{"compound": "C15 Cu2Mg", "method": "DFT-PBEsol", "mean density of states in a window of roughly ±0.4 eV centred on EF [states/eV per atom]": 0.380}
{"compound": "tetradymite-type Sb2SeTe2", "system": "freestanding sheet, 2 layers", "method": "DFT (LDA)", "ionisation energy [eV]": 4.8}
{"compound": "HfSSe", "space_group": "C2/m, #12", "system": "freestanding sheet, 2 layers", "method": "GLLB-SC", "calculated direct band gap [eV]": 1.526}
{"compound": "Ge4Si(100) surface", "space_group": "C2/m, #12", "system": "11.4 Å film, hydrogen-capped", "method": "DFT (LDA)", "remark": "doubtful: the cell's symmetry or starting geometry may have kept it from a lower structure", "calculated direct band gap [eV]": 1.038, "experimental value": "Si0.2Ge0.8 (hexagonal (lonsdaleite, 2H) random alloy, P63/mmc): band gap 0.57 eV (nanostructure, 4 K, photoluminescence)"}
{"compound": "PbCoNb", "space_group": "F-43m, #216", "method": "r2SCAN+rVV10", "remark": "doubtful: it includes the strain energy of another functional's geometry", "formation energy [eV atom⁻¹]": 0.0}
{"compound": "AlBNP", "space_group": "P3m1, #156", "system": "neutral boron vacancy (V_B), 36-atom cell, from the pure elements", "method": "PBE+D3(BJ)", "E_form [eV]": 3.4}
{"compound": "Sn2TiS6", "space_group": "C2/m, #12", "method": "PET-OMat-S+D3(BJ) (machine-learned potential)", "bulk modulus [GPa]": 40}
{"compound": "Y2PCl3", "space_group": "P4/mmm, #123", "system": "sulfur incorporated on the phosphorus sublattice (S_P), 1 in 4", "method": "revPBE", "mean density of states in a window of roughly ±0.4 eV centred on EF [states/eV per atom]": 0.146}
{"compound": "SiGeO4", "space_group": "P63mc, #186", "method": "DFT-PBE", "cell volume per atom [Å³/atom]": 19}
{"compound": "V2InYO8", "space_group": "I-4, #82", "method": "DFT-PBEsol", "average ε∞": 5.525, "isotropically averaged refractive index n(λ → ∞)": 2.350}
{"compound": "YNi2Si2", "space_group": "I4/mmm", "system": "(100) surface, 7.8 Å film", "method": "PET-OMat-S (machine-learned potential)", "E_surf [J m⁻²]": 1.7}
{"compound": "In3TiO6", "space_group": "R3, #146", "method": "DFT-HSE06", "net spin moment [μB/atom]": 0.1}
{"compound": "ZnHg2Te3(010) surface", "space_group": "Imm2, #44", "system": "20.6 Å film", "method": "DFT-PBEsol", "calculated E_gap [eV]": 0.2}
{"compound": "alpha-Bi2Mg3", "method": "DFT-PBE", "cell volume per atom [Å³/atom]": 29}
{"compound": "Sn4SSe7", "space_group": "Pm, #6", "system": "neutral tin vacancy (V_Sn) (site 1 of 4), 24-atom cell, from the pure elements", "method": "r2SCAN+D3(BJ)", "E_form [eV]": 3.0}
{"compound": "Re2SiGe(001) surface", "space_group": "P21, #4", "system": "9.7 Å film", "method": "DFT-PBEsol", "E_vac − EF [eV]": 4.7}